Simulation summary

At the GGA-PBE level, GeSi3O8 (P3) shows a harmonic mean of the directional hole effective masses of 1.946 mₑ.
According to r2SCAN+rVV10, Sn2ZnMgO6 (R3, rhombohedral) has a harmonic mean of the directional hole effective masses of 2.050 mₑ, an isotropic shear modulus μ (Hill approximation) of 71.35 GPa, an E_Hill of 187.7 GPa, a single-crystal elastic constant C11 of 314.9 GPa and a single-crystal elastic constant C12 of 146.7 GPa.
At the PET-OMAD-S (machine-learned potential) level, ScGeSbTe4 (I-4m2) shows a ΔH_f of -0.39 eV per atom.
At the GGA-PBEsol level, HfTiO4 (R-3m) (at 20 GPa) shows a unit-cell edge length a of 3.419 Å, a c lattice constant of 16.41 Å, a density of 8.710 g/cm3, an average nearest-neighbor distance ⟨d_NN⟩ of 2.040 Å, a shortest Hf–neighbor distance in the first coordination shell of 2.105 Å and a maximum first-shell bond length around hafnium of 2.126 Å. In the lab, HfTiO4 (Pbcn) at ambient pressure shows a density of 7.21 g/cm³.
According to PET-OMat-S (machine-learned potential), Zn2YLaCs2Te6 (C2/m, monoclinic) (uniaxial strain ε = +1% along [001]) has an energy relative to the unstrained structure of 0.528 meV per atom and a uniaxial stress (tension positive) of 0.432 GPa.
At the GGA-PBE level, Pb2LiO6I (Fm-3m, cubic) shows a unit-cell edge length a of 8.081 Å, a density of 8.110 g/cm3, an average nearest-neighbor distance ⟨d_NN⟩ of 2.118 Å, a shortest O–neighbor distance in the first coordination shell of 1.903 Å and a maximum first-shell bond length around oxygen of 2.137 Å.
At the MACE-MPA-0 (machine-learned potential) level, GeHf5N8 (Pm, monoclinic) shows a ΔH_f of -1.33 eV per atom.
At the HSE06@PBE level, CSi7 (I-42m) shows a calculated minimum direct band gap of 0.968 eV.
According to PET-OMat-S (machine-learned potential), Co3NiSi8 (C2/m) (-1.5% biaxial strain in the (100) plane) has an energy relative to the unstrained structure of 5.184 meV per atom and a mean in-plane stress σ_∥ (positive = tensile) of -4.197 GPa.
According to GGA-PBE, a sheet of InS (-0.75% uniaxial strain in its plane, at right angles to a shortest lattice vector) has a calculated minimum direct band gap of 1.803 eV.
At the GGA-PBE level, InGa3Sb4 (P3m1, trigonal) (remark: doubtful: it includes the strain energy of another functional's geometry) shows a ΔH_f of -0.13 eV per atom.
At the DFT-LDA level, FeSe (P63/mmc) shows an atomic volume of 14.7 Å³ per atom. In the lab, FeSe (P63/mmc) shows a volume of 17.06 Å³/atom (diffraction).
According to r²SCAN, BiSbS3 (C2, monoclinic) has an electron effective mass of 0.60 mₑ.
According to MACE-MPA-0 (machine-learned potential), Ni2TiBaSb2 (R3m, rhombohedral) has an atomic volume of 23.0 Å³ per atom.
According to MACE-MPA-0 (machine-learned potential), Tl2BiAsSnS6 (P3, trigonal) has an atomic volume of 27.9 Å³ per atom.
At the SevenNet-l3i5 (machine-learned potential) level, Sn2Ge5Se7 (C2/m, monoclinic) (uniaxial strain ε = -2% along [001]) shows an energy relative to the unstrained structure of 1.405 meV per atom and a uniaxial stress (tension positive) of -0.906 GPa.
At the rev-vdW-DF2 level, Pb4SeTe3 (R-3m, rhombohedral) (uniaxial strain ε = -1.5% along [11-20]) shows an atomic volume of 34.1 Å³ per atom.
At the GGA-PBE level, Mn2NiSe4 (Fd-3m, cubic) (remark: doubtful) shows a magnetic moment per atom of 0.85 μB per atom.
At the GGA-PBE level, GeSi6C7 (R3m) (+0.5% uniaxial strain along [11-20]) (remark: doubtful) shows an electron effective mass of 0.42 mₑ.
At the GGA-PBEsol level, NbTiZr2C2Si2 (Pmm2, orthorhombic) ((010) biaxial strain, ε = +0.8%) shows a D(E) averaged from about 0.2 eV below to about 0.2 eV above E_F of 0.537 states/eV per atom, an energy relative to the unstrained structure of 1.824 meV per atom and a mean in-plane stress σ_∥ (positive = tensile) of 2.430 GPa.
At the r2SCAN+rVV10 level, hexagonal perovskite cesium magnesium trichloride (uniaxial strain ε = +0.75% along [0001]) shows a calculated bandgap energy of 6.13 eV. Experiment gives unstrained CsMgCl3 (P63/mmc) a band gap of 8.5 eV.
According to GGA-PBEsol, β-silicon nitride ((0001) biaxial strain, ε = +2.4%) has a lowest zone-centre optic mode frequency (negative when imaginary) of 187.3 1/cm and an orientationally averaged electronic relative permittivity ε_r,∞ of 4.378. In experiments on unstrained Si3N4 (P63/m), the electronic permittivity is 4.
At the GGA-PBEsol level, an atomically thin sheet of Zr2S3Se shows an average two-dimensional elastic modulus E_2D of 67.92 N/m.
According to SevenNet-l3i5 (machine-learned potential), LuYO3 (P3m1, trigonal) (remark: without LO-TO splitting) has an ω_max(Γ) of 502 1/cm.
At the rev-vdW-DF2 level, CoMnP (P-62m, hexagonal) (remark: doubtful: it includes the strain energy of another functional's geometry) shows a ΔH_f of -0.61 eV per atom.
At the DFT-LDA level, Hf2CN (C2) (+2.25% biaxial strain in the (001) plane, other dimensions held) shows a D(E) averaged from about 0.4 eV below to about 0.4 eV above E_F of 0.245 states/eV per atom.
At the GGA-PBE level, CoCuTe4 (P21/c) (remark: doubtful: it includes the strain energy of another functional's geometry) shows a ΔH_f of -0.10 eV per atom.
According to GGA-PBEsol, ZrCrN2 (P4/mmm) (+1.5% biaxial strain in the (001) plane) has an ε_⊥ (normal to the (001) plane) of -0.479 %.
At the GGA-PBEsol level, Sc5ZrN6 (C2/m, monoclinic) (remark: doubtful: it includes the strain energy of another functional's geometry) shows a ΔH_f of -2.10 eV per atom.
According to GGA-PBEsol, ZnYLiP2 (Pmmm, orthorhombic) has a D(E) averaged from about 0.2 eV below to about 0.2 eV above E_F of 0.222 states/eV per atom.
According to PBE+D3(BJ), cadmium(II) chloride (R-3m, rhombohedral) (+2% (0001) biaxial strain, out-of-plane dimension fixed) has an energy relative to the unstrained structure of 4.496 meV per atom and a mean in-plane stress σ_∥ (positive = tensile) of 1.377 GPa.
According to GGA-PBEsol, B2 CdSc has a D(E) averaged from about 0.2 eV below to about 0.2 eV above E_F of 1.054 states/eV per atom, a mean magnitude of the group velocity on the Fermi surface of 3.301 10⁵ m/s, an isotropic shear modulus μ (Hill approximation) of 36.51 GPa, an E_Hill of 94.50 GPa, a single-crystal elastic constant C11 of 97.34 GPa and a single-crystal elastic constant C12 of 66.14 GPa.